Computed values

We ran vdW-DF3-opt1 on NbAu2 [I4/mmm] (remark: without LO-TO splitting) and found that its highest-frequency Γ mode without LO–TO splitting is 190 cm^-1.
When BaCrNiAs2 [I-4m2] (at 16 GPa) is calculated with DFT-PBEsol (remark: without LO-TO splitting), the highest-frequency Γ mode without LO–TO splitting is 362 cm^-1.
We ran DFT-r2SCAN on tetragonal K2ScH5 (potassium scandium hydride) [P4/mmm] (using the K2AlH5 cell parameters) (remark: without LO-TO splitting) and found that its highest-frequency Γ mode without LO–TO splitting is 2132 cm^-1.
When tetragonal intermetallic FeNi3 [I4/mmm] is calculated with SevenNet-l3i5 (machine-learned potential) (remark: without LO-TO splitting), the highest-frequency Γ mode without LO–TO splitting is 273 cm^-1.
When orthorhombic Ta6CN5 [Amm2] is calculated with DFT-PBEsol (remark: without LO-TO splitting), the highest-frequency Γ mode without LO–TO splitting is 776 cm^-1.
When monoclinic Al2Sr3As3P [C2] (+1.2% axial strain in the [100] direction) is calculated with DFT-HSE06 (remark: without LO-TO splitting), the highest-frequency Γ mode without LO–TO splitting is 394 cm^-1.
We ran rVV10 on trigonal Pt2Mo2Se7Te [P3m1] (remark: without LO-TO splitting) and found that its highest-frequency Γ mode without LO–TO splitting is 246 cm^-1.
When Pt2Mo-type Ni2Mo [Immm] is calculated with DFT-PBEsol (remark: without LO-TO splitting), the highest-frequency Γ mode without LO–TO splitting is 259 cm^-1.
We ran MACE-MPA-0 (machine-learned potential) on orthorhombic intermetallic AuIn [Pnma] (remark: without LO-TO splitting) and found that its highest-frequency Γ mode without LO–TO splitting is 127 cm^-1.
We ran DFT-r2SCAN on monoclinic CsK2Na2H5 (cesium potassium sodium hydride) [C2/m] (remark: without LO-TO splitting) and found that its highest-frequency Γ mode without LO–TO splitting is 802 cm^-1.
When hexagonal BaTiAs2 (barium titanium arsenide) [P6_3/mmc] ((0001)-plane biaxial strain: +2.4%) is calculated with DFT-PBEsol (remark: without LO-TO splitting), the highest-frequency Γ mode without LO–TO splitting is 242 cm^-1.
When tetragonal Sr3Y2O6 (strontium yttrium oxide) [I4/mmm] is calculated with SevenNet-0 (machine-learned potential) (remark: without LO-TO splitting), the highest-frequency Γ mode without LO–TO splitting is 584 cm^-1.
We ran DFT-HSE06 on PtGeSi [Imm2] (remark: without LO-TO splitting) and found that its highest-frequency Γ mode without LO–TO splitting is 264 cm^-1.
When rhombohedral LaBiAl2O6 (lanthanum bismuth aluminum oxide) [R3] is calculated with CAM-B3LYP+SOC (remark: without LO-TO splitting), the highest-frequency Γ mode without LO–TO splitting is 768 cm^-1.
We ran DFT-r2SCAN on tetragonal MgHgZn2S4 (magnesium mercury zinc sulfide) [I-42m] (remark: without LO-TO splitting) and found that its highest-frequency Γ mode without LO–TO splitting is 375 cm^-1.
As measured, GeO2 (rutile, P42/mnm) has a highest zone-centre phonon of 870 cm⁻¹ (single crystal, nonpolarized backscattering Raman). When tetragonal GeO2 [I4_1/amd] is calculated with AM05 (remark: without LO-TO splitting), the highest-frequency Γ mode without LO–TO splitting is 794 cm^-1.
We ran DFT-r2SCAN on cubic La6LuScO2 (lanthanum lutetium scandium oxide) [Fm-3m] (remark: without LO-TO splitting) and found that its highest-frequency Γ mode without LO–TO splitting is 307 cm^-1.
We ran PET-OMAD-S (machine-learned potential) on trigonal intermetallic TiNbNi2Zn2 [P-3m1] (pressurized to 20 GPa) (remark: without LO-TO splitting) and found that its highest-frequency Γ mode without LO–TO splitting is 374 cm^-1.
We ran DFT-HSE06 on LaAl2C2 [P-3m1] (remark: without LO-TO splitting) and found that its highest-frequency Γ mode without LO–TO splitting is 599 cm^-1.
We ran DFT-r2SCAN on tetragonal CdBa3N2O [P4/mmm] (using the Ba3CoN2O cell parameters) (remark: without LO-TO splitting) and found that its highest-frequency Γ mode without LO–TO splitting is 626 cm^-1.
We ran SOGGA on K2SnHfSe4 [P2/m] (remark: without LO-TO splitting) and found that its highest-frequency Γ mode without LO–TO splitting is 183 cm^-1.
When V2MnFe [Fm-3m] is calculated with DFT-PBEsol (remark: without LO-TO splitting), the highest-frequency Γ mode without LO–TO splitting is 280 cm^-1.
When rhombohedral ZnHgTi2O6 (zinc mercury titanium oxide) [R3] (-1.2% axial strain in the [0001] direction) is calculated with DFT-PBEsol (remark: without LO-TO splitting), the highest-frequency Γ mode without LO–TO splitting is 674 cm^-1.
In the lab, unstrained VO2 (low-temperature phase, P21/c) shows a highest zone-centre phonon of 710 cm⁻¹ (infrared-active, E perpendicular to a_m, infrared spectroscopy). When rutile VO2 ((110)-plane biaxial strain: +0.75%) is calculated with DFT-PBEsol (remark: without LO-TO splitting), the highest-frequency Γ mode without LO–TO splitting is 683 cm^-1.
We ran DFT-HSE06 on Mg2Sc6C [Fm-3m] (remark: without LO-TO splitting) and found that its highest-frequency Γ mode without LO–TO splitting is 487 cm^-1.
When tetragonal PdCuBiO (palladium copper bismuth oxide) [P4/nmm] is calculated with MACE-MPA-0 (machine-learned potential) (remark: without LO-TO splitting), the highest-frequency Γ mode without LO–TO splitting is 496 cm^-1.
When cubic CuBC4N4 [P-43m] ((001)-plane biaxial strain: -0.8%) is calculated with DFT-r2SCAN (remark: without LO-TO splitting), the highest-frequency Γ mode without LO–TO splitting is 2316 cm^-1.
We ran DFT-PBEsol on Hf2ZrGa3Al6 [Fmmm] (+0.8% biaxial strain in the (001) plane) (remark: without LO-TO splitting) and found that its highest-frequency Γ mode without LO–TO splitting is 326 cm^-1.
We ran DFT-PBEsol on orthorhombic CuBiZrS4 (copper bismuth zirconium sulfide) [Imma] (pressurized to 0.5 GPa) (remark: without LO-TO splitting) and found that its highest-frequency Γ mode without LO–TO splitting is 347 cm^-1.
We ran rVV10 on orthorhombic ScSbS2F2 [Pmn2_1] (remark: without LO-TO splitting) and found that its highest-frequency Γ mode without LO–TO splitting is 497 cm^-1.
In the lab, unstrained H4NF (P63mc) shows a highest zone-centre phonon of 2876 cm⁻¹ (powder, Raman spectroscopy). We ran SevenNet-0 (machine-learned potential) on cubic H4NF [P-43m] (shear strain of +1.5% between the [110] and [001] directions) (remark: without LO-TO splitting) and found that its highest-frequency Γ mode without LO–TO splitting is 3056 cm^-1.
When tetragonal Ga3BSb4 [P-4m2] is calculated with optB88-vdW (remark: without LO-TO splitting), the highest-frequency Γ mode without LO–TO splitting is 461 cm^-1.